Calculated properties

## HfNbSnTi (P4mm), +1.6% biaxial strain parallel to (001), zero out-of-plane strain
HSE06 results
calculated band gap: 0.0 eV

## RuFeP4 (P2/m), -1% biaxial strain in the (001) plane
HSE06 results
calculated band gap: 1.1 eV

## BiCoRh2 (I4/mmm), magnetic configuration: parallel
HSE06 results
calculated band gap: 0.0 eV

## ordered Zn0.75Mg0.25S (Cmmm)
HSE06 results
calculated band gap: 0.8 eV
observed: Zn0.75Mg0.25S (alloy, P63mc): band gap = 3.95 eV (film, 300 K, optical transmission)